Simulation summary

HSE run on Sr2MgBi2 (space group Cmc21), (100) face, 9.7 Å film finished: valence band maximum below the vacuum level = 3.9 eV
r²SCAN run on NbCuTe2 (space group P21/m), (010) face, 3.8 Å film finished: valence band maximum below the vacuum level = 4.5 eV
HLE17 run on InAl2Sb3 (space group Cc), (010) surface, 20.0 Å film finished: valence band maximum below the vacuum level = 5.8 eV
HSE12 run on AsP3 (space group Pm), sheet, 2 layers (remark: doubtful) finished: valence band maximum below the vacuum level = 5.9 eV
r2SCAN+rVV10 run on potassium hexafluorobromate(V) (space group R-3m), (11-20) face, 11.5 Å film finished: valence band maximum below the vacuum level = 8.5 eV
HSE run on AlBAs2 (space group P-4m2), (100) face, 9.1 Å film finished: valence band maximum below the vacuum level = 5.1 eV
HSE run on HgSe (space group Pmmn), (100) surface, 6.5 Å film finished: valence band maximum below the vacuum level = 6.0 eV; vs experiment: HgSe (F-43m): ionisation energy 5.8 eV (photoelectric threshold)
HSE12s run on Mg2Si (space group Fm-3m), (311) surface, 22.9 Å film finished: valence band maximum below the vacuum level = 3.9 eV
HSE run on Y2CrMoCSi2 (space group Cm), (010) face, 3.7 Å film finished: valence band maximum below the vacuum level = 3.7 eV
r²SCAN run on Zr2CoS4 (space group Cm), (010) face, 5.4 Å film (remark: doubtful) finished: valence band maximum below the vacuum level = 4.6 eV
LDA run on BeZn2Te3, (100)-oriented slab, about 8 Å thick ({110} on the underlying cubic axes) finished: valence band maximum below the vacuum level = 5.4 eV
HISS run on NaAlH4 (space group I41/a), (101) surface, 4.5 Å film finished: valence band maximum below the vacuum level = 7.7 eV
HISS run on ordered Sc0.5Ga0.5N (space group Cm), (010) face, 5.1 Å film finished: valence band maximum below the vacuum level = 5.3 eV
GGA-PBEsol run on Tl4InBr5 (space group I4/m), (110) face, 14.6 Å film finished: valence band maximum below the vacuum level = 4.9 eV
optB86b-vdW run on ZrICl (space group C2/m), 2D slab, 2 layers finished: valence band maximum below the vacuum level = 4.2 eV
HISS run on CdSiPAs (space group Cc), (010) face, 12.2 Å film finished: valence band maximum below the vacuum level = 5.9 eV
mTASK run on ZrSn2S2Se4 (space group C2/m), 2D slab, 2 layers finished: valence band maximum below the vacuum level = 6.3 eV
rVV10 run on antimony oxysulfide (space group Cmc21), (100) face, 5.8 Å film (remark: doubtful: the cells may differ in a second way, such as a distortion that only some of them made, so their differences needn't come from the stated change) finished: valence band maximum below the vacuum level = 5.2 eV
HISS run on Rb4KH5 (space group R-3m), (11-20) surface, 8.3 Å film finished: valence band maximum below the vacuum level = 4.2 eV
MS-PBEl run on tin(II) sulfide (space group I4/m), (100) face, 11.1 Å film finished: valence band maximum below the vacuum level = 5.1 eV; vs experiment: SnS (Pnma): ionisation energy 4.71 eV (single crystal, (100) face, XPS valence band edge and secondary electron cutoff)
rev-vdW-DF2 run on InSbO3 (space group R-3), 2D slab, 3 layers finished: valence band maximum below the vacuum level = 5.6 eV
r²SCAN run on TlCdSbBr6 (space group P312), (11-20) face, 10.7 Å film finished: valence band maximum below the vacuum level = 6.8 eV
HISS run on Ga2AlNP2 (space group I-4m2), (100) surface, 3.6 Å film finished: valence band maximum below the vacuum level = 6.1 eV
r²SCAN run on cesium hexafluoroaurate(V) (space group R-3), (11-20) face, 11.9 Å film finished: valence band maximum below the vacuum level = 9.1 eV